Simulation summary

| Compound | Space group | Case | experiment | Method | Volume per atom [Å3/atom] |
|---|---|---|---|---|---|
| lithium metahafnate | C2/c | - | - | DFT-PBE | 10.2 |
| AgO4I | I-42m | +2.4% biaxial strain in the (001) plane | unstrained AgO4I (I41/a): volume = 14.51 Å³/atom (diffraction) | PBE+D3(BJ) | 16.7 |